{"formula": "C6H7N3OS", "sg": "P21/c", "case": "pressure: 2 GPa", "xc": "r²SCAN+D3(BJ)", "volume [A^3/atom]": 9, "experiment": "C6H7N3OS (P21/c) at ambient pressure: volume = 10.95 Å³/atom (293 K, diffraction)"}
{"formula": "Co5Al", "sg": "P-62m", "case": "pressure: 8 GPa", "xc": "SOGGA11", "volume [A^3/atom]": 11}
{"formula": "LiVPtZn", "sg": "F-43m", "xc": "HSE12s", "volume [A^3/atom]": 13}
{"formula": "PdCu4Ag", "sg": "F-43m", "xc": "PBEsol", "volume [A^3/atom]": 13}